Q: What does GGA-PBE give for LaYAl2O6 (I-42m) ([100] axis strained uniaxially by +1.6%)?
A: The mean atomic volume is 10.8 Å³ per atom.

Task: estimate the DFT-LDA result for Cd2SeTe (R-3m).
Answer: mean atomic volume 24.2 Å³ per atom

Task: estimate the GGA-PBE result for Ca2Ni2Zn (C2/c).
Answer: mean atomic volume 19.4 Å³ per atom

Task: estimate the GGA-PBE result for Li2H2SbCl (Pm) (at 7.5 gigapascals).
Answer: mean atomic volume 13.0 Å³ per atom

Task: estimate the SevenNet-l3i5 (machine-learned potential) result for Nb2CN (Pmm2) (biaxial ε∥ = -1%, (100) plane).
Answer: mean atomic volume 11.3 Å³ per atom

Task: estimate the GGA-PBEsol result for rhombohedral KNbO3 ([11-20] axis strained uniaxially by +1%).
Answer: mean atomic volume 12.9 Å³ per atom
In the lab, unstrained KNbO3 (P4mm) shows a volume of 12.98 Å³/atom (diffraction).

Q: What does MACE-MPA-0 (machine-learned potential) give for CSi7 (Pm) (-3% uniaxial strain along [100])?
A: The mean atomic volume is 17.3 Å³ per atom.

Task: estimate the GGA-PBEsol result for Pb2HfTiO6 (Fm-3m).
Answer: mean atomic volume 12.9 Å³ per atom